{"formula": "SiSSe", "sg": "P3m1", "case": "sheet, 3 layers", "xc": "HSE06@PBE", "calculated minimum direct band gap [eV]": 1.726}
{"formula": "BeZn2S2Se", "sg": "Imm2, orthorhombic", "xc": "GGA-PBE", "calculated minimum direct band gap [eV]": 2.591}
{"formula": "cubic BAs", "sg": "F-43m, cubic", "case": "(110)-oriented surface, 15.3 Å slab", "xc": "GGA-PBE", "calculated minimum direct band gap [eV]": 1.435, "experimental value": "bulk BAs (zinc blende, F-43m): smallest direct gap = 4.12 eV (300 K, spectroscopic ellipsometry)"}
{"formula": "BaSe2", "sg": "C2/c, monoclinic", "case": "(010)-oriented surface, 4.8 Å slab", "xc": "HSE06@PBE", "calculated minimum direct band gap [eV]": 2.365}
{"formula": "WZ InAs", "case": "(10-10)-oriented surface, 18.7 Å slab", "xc": "GGA-PBEsol", "calculated minimum direct band gap [eV]": 0.294, "experimental value": "InAs (wurtzite, P63mc): band gap = 0.48 eV (nanostructure, 10 K, polarized photocurrent spectroscopy)"}
{"formula": "ZrGeO4", "sg": "I-4m2, tetragonal", "xc": "HSE06", "calculated minimum direct band gap [eV]": 5.191}
{"formula": "cubic CdF2", "xc": "HSE06@PBE", "calculated minimum direct band gap [eV]": 5.615, "experimental value": "smallest direct gap = 8.4 eV"}
{"formula": "MoSeTe", "sg": "P-3m1, trigonal", "case": "two-dimensional structure, thickness of 4 layers", "xc": "HSE06@PBE", "calculated minimum direct band gap [eV]": 1.836}
{"formula": "AgReO4", "sg": "I41/a", "case": "(001) surface, 8.7 Å film", "xc": "PBE0@PBE", "calculated minimum direct band gap [eV]": 4.600}
{"formula": "Na2PtH6", "sg": "Fm-3m, cubic", "xc": "LDA", "calculated minimum direct band gap [eV]": 4.060}
{"formula": "AgBi2S3Br", "sg": "P21/m, monoclinic", "case": "(010)-oriented surface, 8.0 Å slab", "xc": "HSE06@PBE", "calculated minimum direct band gap [eV]": 1.776}
{"formula": "HgSnNP", "sg": "P3m1, trigonal", "case": "(11-20)-oriented surface, 7.9 Å slab", "xc": "HSEsol", "calculated minimum direct band gap [eV]": 1.353}